Crystal & Symmetry & Case & Method & Remark & E$_{f}$ [eV per atom] & measured \\
\hline
Cd1 Pb3 S3 Se1 & R3m & - & SevenNet-l3i5 (machine-learned potential) & - & -0.5 & - \\
Al5 In2 P7 & R3m & - & LDA & doubtful: it includes the strain energy of another functional's geometry & -0.5 & - \\
Hf2 Pt1 W1 & P4/mmm & - & PBEsol & - & -0.5 & - \\
Co1 Fe3 Ta4 & I4/mmm & - & MACE-MPA-0 (machine-learned potential) & - & -0.1 & - \\
F34 Fe7 Pb7 & C2/m & - & r2SCAN+rVV10 & not the ground state & -2.6 & - \\
PuGa2 & P6/mmm & - & PBEsol & - & -0.5 & formation enthalpy = -189.9 kJ/mol, or -0.6562 eV/atom (solution calorimetry) \\
Ba3 O1 S2 & P$\bar{3}$m1 & P3m1 configuration, 17% heteroatomic pairs & r2SCAN+D3(BJ)-ATM & - & -2.5 & - \\
Al1 Cd1 Cu1 Se3 & Cm & - & LDA & doubtful: it includes the strain energy of another functional's geometry & -0.6 & - \\
Lu1 Pt5 & P6/mmm & - & revTPSS & doubtful: it includes the strain energy of another functional's geometry & -0.6 & - \\
Pb1 S2 Sn1 & P4/mmm & - & RPA@r2SCAN & - & -0.6 & - \\
Ca1 Cl2 O6 & C2/c & - & r2SCAN+rVV10 & - & -0.9 & Ca1 Cl2 O6 (phase not stated): formation enthalpy = -757 kJ/mol (single crystal, 298 K) \\
Al3 Fe1 Ir4 & P4/mmm & - & r2SCAN & - & -0.8 & - \\
Ti2HfIr2CoAl2 & P-4m2 & - & MACE-MPA-0 (machine-learned potential) & - & -0.7 & - \\
Nb5 Ta4 & P$\bar{3}$m1 & - & r2SCAN+SOC & - & 0.0 & - \\
Al1 Ga1 Se3 & Cmc2$_{1}$ & - & PET-OMat-S+D3(BJ) (machine-learned potential) & - & -0.7 & - \\
Au7Ag2 & P-31m & - & HSE06 & - & 0.0 & - \\